DFT results

formula, symmetry, functional, E_form [eV atom⁻¹], lab value
Ac4O5Te, No. 164, HSE, -3.20, -
K2NbO3(OH), No. 7, PBE0, -2.15, -
Pt5SiSb, No. 123, r²SCAN, -0.44, -
IrTeI, No. 12, vdW-DF3-opt2, -0.14, -
KBaSb, No. 194, r2SCAN+rVV10, -1.03, -
HgInAlTe4, No. 82, r²SCAN, -0.45, -
Cs2HgO2, I4/mmm, r2SCAN+rVV10, -1.20, -
Ti2O3(OH)2·2H2O, No. 12, r2SCAN+rVV10, -1.97, -
Co2TcO6, No. 162, r²SCAN, -1.37, -
NbBi4, No. 124, r2SCAN+rVV10, -0.01, -
Pd4BiAs3, No. 44, r²SCAN, -0.31, -
phosphorus oxynitride (PON), No. 190, GGA-PBEsol, -1.18, "PON (alloy, I-42d): formation enthalpy -371.7 kJ/mol (298 K, high-temperature solution calorimetry in sodium molybdate melt)"